First-principles data

| compound | space group | case | experiment | method | result |
|---|---|---|---|---|---|
| lithium nickel oxide LiNiO2 | #88 | - | - | HSE | volume per atom 8.3 Å³ per atom |
| molybdenum iron nickel silicide Mo2FeNi3Si3 | #62 | - | - | r²SCAN | modulus of rigidity 93 GPa; Young's modulus 244 GPa |
| anti-Ruddlesden–Popper Ca4As2O | I4/mmm | - | - | diffusion Monte Carlo on cohesion (with LDA's fixed nodes) | cohesive energy E_coh from diffusion quantum Monte Carlo 4.20 eV/atom |
| thorium beryllium silicide Th2BeSi3 | #69 | - | - | r²SCAN | theoretical density 7.85 g/cm^3; decomposition energy (negative if stable) 9 meV atom⁻¹; E_coh 5.60 eV/atom; total DOS at the Fermi energy 0.85 per eV per atom |
| In7Si2 | Cmcm | - | - | r²SCAN | computed band gap Eg 0.00 eV |
| barium ruthenium zinc antimonide Ba2Ru2ZnSb4 | #113 | - | - | r²SCAN | computed band gap Eg 0.00 eV |
| tungsten gold phosphide W2Au3P5 | #6 | non-spin-polarized | - | r2SCAN+rVV10 | theoretical density 11.59 g/cm^3; E_coh 4.81 eV/atom; total DOS at the Fermi energy 0.205 per eV per atom |
| Ta3Mn3C | I41md | - | - | r²SCAN | bulk modulus B0 162 GPa |
| TiFe3Co4 | P4/mmm | - | - | r²SCAN | computed band gap Eg 0.00 eV |
| intermetallic ScTi3Co3Pd9 | #166 | - | - | r²SCAN | computed band gap Eg 0.00 eV |
| MnCoAl2 | I4/mmm | - | - | r²SCAN | modulus of rigidity 84 GPa; Young's modulus 210 GPa |
| RhPdZn2 | P4/mmm | - | - | r²SCAN | decomposition energy for Zn(s) release 1.02 eV per Zn atom; first-step mass loss due to Zn release 28.8 % |
| gallium zirconium nitride GaZr3N5 | #12 | - | - | r²SCAN | volume per atom 12.5 Å³ per atom |
| copper tungsten oxide Cu6W4O15 | #12 | - | - | HSE | net spin moment 0.00 μB per atom |
| tungsten beryllium carbide WBe2C2 | #194 | - | - | r²SCAN | bulk modulus B0 293 GPa |
| intermetallic HfMn3Rh4 | #229 | - | - | r²SCAN | largest atomic magnetic moment 3.94 Bohr magnetons; μ_0M_s 1.34 T; magnitude of the spin polarization at the Fermi level 58 %; min(E_non-FM) − EFM 62 meV per magnetic atom |
| MgMnO2 | R-3m | - | - | r2SCAN+U | modulus of rigidity 94 GPa; Young's modulus 236 GPa |
| copper manganese oxide CuMnO2 | #62 | - | - | r2SCAN+U | heat of formation -1.50 eV/atom |
| intermetallic LiFe2Pd3Al6 | #164 | pair: Fe Li | - | a learned potential | minimum MLIP antisite pair formation energy (cells relaxed with the MLIP, not with DFT) 0.02 eV; ΔE of the lowest-energy other atomic arrangement vs. the reference crystal by machine-learning force field (minimal cells, or any cell if clearly more stable than the reference, MLFF-relaxed and not DFT-relaxed) -4 meV atom⁻¹ |
| CsCl-type CsI | #221 | - | - | an optimally tuned hybrid (PBE-based) | optimally tuned αSR 49.9 %; quadratic spread of the Wannier function used to tune the functional 2.83 Å² |
| CdSn2As2 | C2 | - | - | r2SCAN+rVV10 | net spin moment 0.00 μB per atom |
| RbInGeCl6 | #2 | - | - | r²SCAN | volume per atom 29.7 Å³ per atom |
| ZnAu3GaSe4 | P2/m | - | - | r2SCAN+rVV10 | theoretical density 8.06 g/cm^3; decomposition energy (negative if stable) 200 meV atom⁻¹; E_coh 3.21 eV/atom; total DOS at the Fermi energy 0.40 per eV per atom |
| Ba2GeS4 | #62 | - | volume 26.92 Å³/atom (diffraction) | r²SCAN | volume per atom 27.6 Å³ per atom |